1. corundum-type In2O3 in R-3c, Zn substituting for In, 1 in 12: DFT-PBEsol total spin magnetic moment of the cell 0.997 μB, maximum local spin moment 0.125 μB
2. Ba₃BAsO₃ in P6₃/mmc: DFT-PBE unit-cell edge length a 5.564 Å, cell parameter along the c axis 13.97 Å [measured: a = 5.528, c = 13.606 Å (diffraction)]
3. SiGeO₄ in Cmmm, Pd_{Ge}, 1 of 4 replaced: DFT-PBE (remark: doubtful) substitution energy E_sub 4.12 eV
4. YScN₂ in P3m1, Al_{Sc} (site 3 of 3), 1 of 9 replaced: DFT-PBE unit-cell edge length a 3.326 Å, cell parameter along the c axis 16.25 Å, average distance from the impurity site to the 6 nearest atoms 2.247 Å, ΔV_atom/V_atom -1.131 %
5. CsRbH₂ in R3̄m, (112̄0) face, 6.6 Å thin film: PBE+D3(BJ) E_vac − E_CBM 0.73 eV
6. GaAlO₃ in R32: DFT-PBEsol harmonic average of the effective mass of holes over crystal directions 1.524 mₑ
7. Ge₂TeSe in Pmc2₁, two-dimensional crystal, 3 ML: PBE0@PBE (remark: doubtful) ionisation energy 4.53 eV
8. TaMo₃N₄ in P6̄m2: revPBE formation enthalpy -0.43 eV/atom